Calculated properties

Crystal; Symmetry; lab value; Method; Volume [Å³ per atom]
TaMoIr2Co4; Cmmm, #65; -; SevenNet-l3i5 (machine-learned potential); 13.0
C16H10HgN4S4; C2, #5; volume = 12.51 Å³/atom (105 K, diffraction); rVV10; 12.3